formula	symmetry	method	formation energy per atom [eV atom⁻¹]	lab value
FrUTaO6	P21, monoclinic	GGA-PBEsol	-2.88	-
ThCr2Si2-type SrCo2P2	-	r2SCAN+rVV10	-0.85	-
lutetium pyrosilicate (Lu2Si2O7)	Fd-3m, cubic	r²SCAN	-3.37	-
YTcSi	P4/nmm, tetragonal	GGA-PBEsol	-0.62	-
Zr2Ir	I4/mcm	r²SCAN	-0.73	-
BaSr4CaO6	P3m1	HSE06	-2.73	-
thallium(I) arsenate (Tl3AsO4)	P63, hexagonal	r²SCAN	-1.19	-
PbAu2Cl8	I422, tetragonal	r2SCAN+rVV10	-0.75	-
Ba2HfO4	I4/mmm, tetragonal	r2SCAN+rVV10	-3.49	-
Sr2UN3Br	P63/mmc, hexagonal	r²SCAN	-1.67	-
Co3Ge4	I4122, tetragonal	r²SCAN	-0.01	-
CaCdPCl	P-3m1, trigonal	r2SCAN+rVV10	-1.48	-
MgIr2Zn	Fm-3m, cubic	GGA-PBEsol	-0.13	-
RbBi2F7	Cmcm	r²SCAN	-2.68	-
BaSiC	P4/nmm	r2SCAN+rVV10	0.34	-
Cu6P	P4/mmm, tetragonal	r²SCAN	0.00	-
Ca2Pd	I4/mmm, tetragonal	r2SCAN+rVV10	-0.45	-
beta-niobium oxyphosphate	P21/c, monoclinic	r²SCAN	-2.69	-
MgMo3S4	P1, triclinic	r²SCAN	-0.98	-
LiMgTcSi	P4/nmm, tetragonal	r²SCAN	-0.18	-
KB5C	Pnma, orthorhombic	r2SCAN+rVV10	-0.18	-
titanium oxyfluoride (TiOF2)	I4cm, tetragonal	r²SCAN	-3.48	-
KTlSe	P21/m	r²SCAN	-0.90	-
KTlCl2	P4/mmm, tetragonal	r2SCAN+rVV10	-1.73	-
RbZn4As3	P4/mmm, tetragonal	r²SCAN	-0.39	-
YZnAl	P-3m1, trigonal	r²SCAN	-0.49	-
CsAgPdCl6	F-43m, cubic	HSE06	-0.82	-
Ca2MgCd2	P4/mbm, tetragonal	r²SCAN	-0.26	-
YSn2	I41/amd	GGA-PBEsol	-0.67	YSn2 (Cmcm): formation enthalpy -194.5 kJ/mol (direct isoperibol calorimetry)
AgAl5S8	F-43m, cubic	r²SCAN	-1.12	-
CsAgBi3	I4mm, tetragonal	r²SCAN	-0.17	-
platinum monoboride (PtB)	P63/mmc, hexagonal	r²SCAN	0.07	-